Hf3NiSi4 (space group Pm) was studied in PET-OMat-S (machine-learned potential), where its bulk elastic modulus equals 114 GPa.
the BeZnO2(11-20) surface (space group #156) (8.9 Å thick) was studied in rSCAN, where its E_vac − E_VBM equals 6.27 eV.
Within DFT (LDA), the (0001) surface of beta-Sn3N4 (space group P63/m) (6.9 Å film) is found to have an E_vac − E_VBM of 5.52 eV. Measurements on Sn3N4 (Fd-3m) find an ionisation energy of 5.9 eV (film).
Within PET-OMat-S (machine-learned potential), a neutral vacant Na site (VNa) in NaBi3 (space group #194) (24-atom supercell, Bi-rich conditions) (remark: doubtful: it relaxed to a cell whose proportions differ from the given one's by over 8%) is found to have a defect formation energy of 0.51 eV.
A F-for-O substitution (FO) (next to 1 Si and 2 Sn) in Sn3SiO8 (space group #65) (1 of 16 replaced) was studied in DFT (LDA) (remark: doubtful: it includes the strain energy of another functional's geometry), where its ΔE_sub equals 0.61 eV.
Within PET-OMat-S (machine-learned potential), the SnGe3Se2Te2(010) surface (space group #8) (8.2 Å thick) is found to have a γ_surf of 0.19 J m-2.
Sn2SiGe3 (space group #44) was studied in PBE+rVV10L, where its calculated bandgap energy equals 0.00 eV.
Within PBE+D3(BJ), neutral antisite Te on the Se sublattice (TeSe) (next to 3 Nb) in NbWSe2Te2 (space group #156) (24-site supercell, all Δμ = 0 relative to the elemental phases) is found to have a defect formation energy of 0.74 eV.
Within LAK, a Br-for-Se substitution (BrSe) in Cd2HgSeTe2 (space group #156) (1 of 4 replaced) (remark: doubtful: it includes the strain energy of another functional's geometry) is found to have a ΔE_sub of 0.16 eV.
TaAsP (space group #12) was studied in PET-OMat-S (machine-learned potential), where its softest optical mode frequency at q = 0 (negative if unstable) equals 117.2 cm^-1.
Within DFT (r2SCAN), Pb2Si4C5Ge (space group Cm) (remark: doubtful: the cells may differ in a second way, such as a distortion that only some of them made, so their differences needn't come from the stated change) is found to have a mean bond length at the Pb site for 2-fold coordination of 2.409 Å.
Within DFT (LDA), Sr2HfZrS4O2 (space group #12) (remark: doubtful: the cell and its end members may not have kept one structure) is found to have a formation energy referenced to the I4/m phases of Sr2HfZrO6 and Sr2HfZrS6 of 15.94 meV per atom.
The (111) surface of NiSi2 (space group Fm-3m) (9.3 Å film) was studied in DFT (PBEsol), where its E_vac − EF equals 4.53 eV. As measured, NiSi2 (Fm-3m) has a work function of 5.03 eV.
Neutral antisite Si on the C sublattice (SiC) in SnSi3CGe3 (space group #160) (32-site supercell, all Δμ = 0 relative to the elemental phases) was studied in DFT (PBEsol) (remark: doubtful: it includes the strain energy of another functional's geometry), where its defect formation energy equals -1.02 eV.
Within PBE+D3(BJ), SnPtS4 (space group #12) (remark: doubtful) is found to have a hole conductivity effective mass (directional harmonic mean) of 0.598 m_0.
Within MACE-MPA-0 (machine-learned potential), a neutral vacant W site (VW) in W2MoSi6 (space group #69) (27-site supercell, all Δμ = 0 relative to the elemental phases) is found to have a defect formation energy of 2.89 eV.